DFT results

* FeCo$_{4}$Al$_{3}$ [P4/mmm, #123]: r²SCAN (remark: the magnetic order is undecided) largest atomic moment 3.03 μB, magnetisation 0.70 T, size of the spin polarisation at Fermi level 45 %, lead of parallel spins over the best other order 0.0 meV per magnetic atom
* MnWO4 [P2/c]: r²SCAN largest atomic moment 4.08 μB, magnetisation 0.00 T, lead of parallel spins over the best other order -22 meV per magnetic atom [expt.: ordered moment = 4.5 μB (wolframite, monoclinic P2/c, for Mn, 9 K, neutron diffraction)]
* Fe$_{4}$Co [I4/m, #87]: r²SCAN largest atomic moment 2.82 μB, magnetisation 2.51 T, size of the spin polarisation at Fermi level 47 %, lead of parallel spins over the best other order 227 meV per magnetic atom
* NbCrAl [Amm2, #38]: r²SCAN largest atomic moment 2.66 μB, magnetisation 0.00 T, size of the spin polarisation at Fermi level 0.00 %
* BaCoO$_{2}$ [P3$_{1}$21, #152]: r²SCAN largest atomic moment 2.22 μB, magnetisation 0.00 T, lead of parallel spins over the best other order -125 meV per magnetic atom
* Cu$_{2}$CoO$_{4}$ [Fd-3m, #227]: r2SCAN+U largest atomic moment 2.28 μB, magnetisation 0.17 T, size of the spin polarisation at Fermi level 12 %, lead of parallel spins over the best other order -107 meV per magnetic atom
* Mn$_{8}$Ge [I4/mmm, #139]: r²SCAN (remark: the magnetic order is undecided) largest atomic moment 3.70 μB, magnetisation 0.00 T, size of the spin polarisation at Fermi level 0.00 %
* HfV$_{2}$O$_{6}$ [Pbcn, #60]: HSE06 (remark: the magnetic order is undecided) largest atomic moment 0.75 μB, magnetisation 0.26 T, lead of parallel spins over the best other order 0.0 meV per magnetic atom
* α-Ce$_{3}$Al: r²SCAN (remark: the magnetic order is undecided) largest atomic moment 0.79 μB, magnetisation 0.00 T, size of the spin polarisation at Fermi level 0.00 %, lead of parallel spins over the best other order -1 meV per magnetic atom
* lepidocrocite (FeO$_{2}$H) [Cmcm, #63]: r2SCAN+U+rVV10 largest atomic moment 3.96 μB, magnetisation 0.00 T, lead of parallel spins over the best other order -110.5 meV per magnetic atom [expt.: FeO2H (Pnma): ordered moment = 3.64 μB (for Fe, 64.8 K, neutron powder diffraction); FeO2H (α, goethite, Pnma): saturation magnetisation = 0.0025 T (298 K, approximate, weak ferromagnetism of antiferromagnet)]
* Al$_{2}$VO$_{5}$ [C2/c, #15]: r2SCAN+U largest atomic moment 0.80 μB, magnetisation 0.00 T, lead of parallel spins over the best other order -2.1 meV per magnetic atom
* Ta3Fe7NiPt [P3m1]: r²SCAN largest atomic moment 2.55 μB, magnetisation 0.00 T, size of the spin polarisation at Fermi level 0.00 %, lead of parallel spins over the best other order -11 meV per magnetic atom
* Mn$_{2}$Ni [Pnma, #62]: r²SCAN largest atomic moment 3.70 μB, magnetisation 0.00 T, size of the spin polarisation at Fermi level 0.00 %, lead of parallel spins over the best other order -59 meV per magnetic atom
* Fe$_{3}$Co$_{3}$Si$_{2}$ [R3m, #160]: r²SCAN largest atomic moment 2.96 μB, magnetisation 1.48 T, size of the spin polarisation at Fermi level 100 %, lead of parallel spins over the best other order 87 meV per magnetic atom [expt.: Fe1.5Co1.5Si (alloy, Fm-3m): saturation moment per atom = 1.405 μB (1.8 K, SQUID magnetometry)]
* CaLaNiMoO$_{6}$ [Pc, #7]: r2SCAN+U largest atomic moment 1.69 μB, magnetisation 0.00 T, lead of parallel spins over the best other order -4 meV per magnetic atom
* PuSb$_{3}$ [C2/m, #12]: r²SCAN largest atomic moment 5.16 μB, magnetisation 0.00 T, size of the spin polarisation at Fermi level 0.00 %, lead of parallel spins over the best other order -47 meV per magnetic atom
* ScV$_{2}$O$_{6}$ [Cm, #8]: r2SCAN+U+rVV10 (remark: the magnetic order is undecided) largest atomic moment 0.69 μB, magnetisation 0.10 T, lead of parallel spins over the best other order 0.0 meV per magnetic atom
* Ba$_{2}$AgO$_{3}$ [Immm, #71]: HSE06 largest atomic moment 0.28 μB, magnetisation 0.00 T
* CrP$_{3}$O$_{9}$ [Cc, #9]: HSE06 (remark: the magnetic order is undecided) largest atomic moment 2.44 μB, magnetisation 0.22 T, lead of parallel spins over the best other order -1 meV per magnetic atom
* Gd$_{2}$Fe$_{2}$I [P6$_{3}$/mmc, #194]: PBEsol (remark: the magnetic order is undecided) largest atomic moment 7.03 μB, magnetisation 1.29 T, size of the spin polarisation at Fermi level 12 %, lead of parallel spins over the best other order -35 meV per magnetic atom
* tetragonal NiRh$_{2}$O$_{4}$: r²SCAN largest atomic moment 1.52 μB, magnetisation 0.00 T, lead of parallel spins over the best other order -9 meV per magnetic atom
* SrFe$_{2}$OSe$_{2}$ [Pmmn, #59]: r²SCAN largest atomic moment 2.97 μB, magnetisation 0.00 T, lead of parallel spins over the best other order -80 meV per magnetic atom [expt.: ordered moment = 3.46 μB (for Fe, 10 K, neutron powder diffraction)]
* FeO [C2/m, #12]: HSE06 largest atomic moment 3.39 μB, magnetisation 0.00 T, lead of parallel spins over the best other order -54 meV per magnetic atom [expt.: FeO (Fm-3m): ordered moment = 4.03 μB (for Fe, for the composition Fe₀.₉₉O, at 8 K, by neutron diffraction, on a powder)]
* Nb$_{3}$Mn$_{7}$FeIn [P3m1, #156]: r²SCAN largest atomic moment 3.00 μB, magnetisation 0.00 T, size of the spin polarisation at Fermi level 0.00 %